- monoclinic Sn3S4Se2 in C2/m, -1.5% uniaxial strain along [010]: HSE12 computed smallest direct gap 2.087 eV
- Cd3Zn3S2Se4 in P3m1: DFT (PBEsol) volume 24 Å³/atom
- CaMgPH in R-3m: r2SCAN+D4 computed band gap 1.6 eV
- trigonal Fe2Al3 in P-3m1, on the lattice of Fe2Ga3: r2SCAN meta-GGA lowest optical phonon at the zone centre (negative if imaginary) 92.94 cm⁻¹
- tetragonal ZrHfNi2Ge4 in P4mm: PBEsol+DMFT largest lasting moment of a d shell in the paramagnet 0.093 μB, largest instantaneous moment of a d shell 0.994 μB, mass enhancement of the quasiparticles 1.176
- ZrWSe2Te2 in P2/m: r2SCAN+rVV10 density of states within about 0.2 eV of the Fermi level 0.538 states/eV per atom
- quaternary Heusler TiFeCoAl: DFT-LDA formation energy -0.7 eV/atom
- trigonal NaAlSe2 in P-3m1: BEEF-vdW volume 22 Å³/atom; vs measured: NaAlSe2 (C2/c): volume 24.88 Å³/atom (diffraction)
- YNi2Ga4 in I4/mmm: SevenNet-l3i5 (machine-learned potential) elastic constant C44 11.18 GPa, Poisson's ratio (Hill average) 0.395, longitudinal speed of sound in a polycrystal 4.098 km/s, transverse speed of sound in a polycrystal 1.708 km/s, elastic Debye temperature 230.6 K
- hexagonal HfTe in P-6m2, at 4 GPa: DFT (PBEsol) computed band gap 0.0 eV
- MgO in P42/mnm: DFT-LDA volume 12 Å³/atom; vs measured: MgO (Fm-3m): volume 9.34 Å³/atom (diffraction)
- monoclinic Ti2TaW5 in C2/m: DFT (PBEsol) lowest optical phonon at the zone centre (negative if imaginary) 132.5 cm⁻¹
- trigonal Co2Fe7 in P-31m: DFT (PBEsol) formation energy 0.1 eV/atom
- Au3Zn in P-6m2: DFT (PBEsol) (remark: without LO-TO splitting) highest zone-center phonon frequency 211 cm-1
- monoclinic AgAuS2 in C2/m: PBEsol+D3 density of states within about 0.2 eV of the Fermi level 0.131 states/eV per atom
- rhombohedral Mo2CrMn3 in R-3m, +1% biaxial strain in the (0001) plane: BLYP density of states within about 0.2 eV of the Fermi level 1.535 states/eV per atom, energy relative to the unstrained cell 2.589 meV/atom, mean in-plane stress, positive in tension 3.494 GPa